Computed values

EuSiN₂ (P2₁/c) / PBE / shear modulus 33 GPa / Young's modulus 88 GPa
TlSrO$_{2}$Cl (C2/m) / r²SCAN / density 5.72 g/cm³ / energy above competing phases 11 meV/atom / cohesive energy 4.06 eV/atom
zinc-blende BeS (F-43m) / diffusion Monte Carlo on cohesion (with LDA's fixed nodes) / cohesive energy by diffusion Monte Carlo 4.41 eV per atom [experiment: cohesive energy 199.7 kcal/mol]
Mn$_{5}$O$_{5}$(OH)$_{3}$Br$_{2}$ (Pm) / PBE / formation energy -1.32 eV per atom
K$_{2}$PdF$_{4}$ (P4/mmm) / HSE06 / calculated least direct gap 3.63 eV
CoBrCl (Pmn2$_{1}$) / r²SCAN / net magnetic moment 0.00 μB per atom
Fe$_{4}$Br$_{3}$F$_{5}$ (P1) / r2SCAN+rVV10 / net magnetic moment 0.00 μB per atom
RbMn$_{2}$AlO$_{6}$ (Cmcm) / HSE06 / calculated least direct gap 4.23 eV
NaSbS$_{2}$ (P2/c) / PBE / volume 23.7 Å³ per atom [experiment: NaSbS2 (P-1): volume 23.95 Å³/atom (diffraction)]
Ra$_{2}$HfO$_{4}$ (I4/mmm) / r²SCAN / electronic permittivity by r2SCAN 4.10
MgNiGe (F-43m) / r²SCAN / shear modulus 40 GPa / Young's modulus 105 GPa
RbSrVO$_{4}$ (Cmcm) / PBE / net magnetic moment 0.00 μB per atom
rutile MnF2 (P42/mnm), transition: Néel / r2SCAN+U fit to orders / Curie-Weiss temperature by the fit to orders -65 K / magnon bandwidth by the fit to orders 9 meV / magnon speed by the fit to orders 2.6 km/s [experiment: Curie-Weiss temperature -97 K (fitted from 200 to 300 K, from the magnetic susceptibility)]
P$_{2}$I$_{7}$O$_{6}$Cl$_{5}$ (P1) / HSE06 / calculated least direct gap 2.45 eV
Hg$_{3}$CrSe$_{2}$F$_{6}$ (P-3m1) / r2SCAN+rVV10 / formation energy -1.70 eV per atom
Zr$_{2}$MnCo$_{4}$Al (I4$_{1}$/amd) / PBE / calculated band gap 0.00 eV